Simulation summary

| Formula | Space group | System | Theory | Result | experimental value |
|---|---|---|---|---|---|
| CrSnO<sub>2</sub> | No. 194 | copper substituting for chromium, substituted fraction x = 1/8 | PBEsol+DMFT | largest lasting moment of a d shell in the paramagnet 2.941 μB; largest instantaneous moment of a d shell 3.083 μB | - |
| Hf2MnRh | P4/mmm | neutral Mn-on-Rh antisite, 32-atom cell, from the pure elements | r²SCAN+rVV10 | formation energy 2.27 eV | - |
| BaTiSe<sub>3</sub> | No. 156 | arsenic substituting for selenium (9-fold site), with 16.7% arsenic | DFT (LDA) | computed gap between filled and empty levels 0.000 eV | - |
| ZrSe<sub>2</sub> | No. 186 | 2D slab, thickness 1 layer | DFT (LDA) | ionization potential 5.66 eV | ZrSe2 (P-3m1): ionisation energy = 6.12 eV (single crystal, (001) face, photoemission) |
| Ga2NAs | R3m | neutral As vacancy, 28-atom cell | DFT (r2SCAN) | density of states within about 0.4 eV of the Fermi level 0.096 states/eV per atom | - |
| ordered Sn<sub>0.4</sub>Ge<sub>0.6</sub> | No. 80 | neutral antisite tin on the germanium sublattice (next to 3 Ge and 1 Sn), periodic cell with 30 atoms | DFT (r2SCAN) | density of states within about 0.4 eV of the Fermi level 0.037 states/eV per atom | - |
| CaPb<sub>2</sub>Br<sub>6</sub> | - | selenium substituting for bromine (next to 3 Pb) in a sheet, substituted fraction x = 1/18 | DFT (r2SCAN) | net spin moment of the cell 1 μB; largest spin moment on one atom 0.451 μB | - |
| RbK2Cl3 | Immm | (010) surface, 6.4 Å film | TPSS | ionization potential 6.15 eV | - |
| RhPt<sub>2</sub>Sn<sub>4</sub> | No. 12 | - | DFT (r2SCAN) | lattice constant c 9.737 Å; density 10.99 g/cm³; mean distance to the nearest neighbour 2.690 Å; mean distance from Sn to its 6 nearest neighbours 2.821 Å | - |
| ScCuSnSe2Te | Cmcm | (110) surface, 11.3 Å film | SCAN+rVV10 | computed band gap 0.88 eV | - |
| V<sub>2</sub>In | No. 139 | - | PBEsol+DMFT | largest lasting moment of a d shell in the paramagnet 0.302 μB; largest instantaneous moment of a d shell 1.942 μB; mass enhancement of the quasiparticles 1.393 | - |
| Rb<sub>2</sub>Cd<sub>2</sub>SSe<sub>2</sub> | No. 12 | - | hybrid DFT (HSE06) | formation energy -1.01 eV/atom | - |